DFT results

| compound | functional | atomic volume [Å3/atom] | measured |
|---|---|---|---|
| AlB2-type MoB₂ | DFT-PBEsol | 8.6 | volume 8.36 Å³/atom (diffraction) |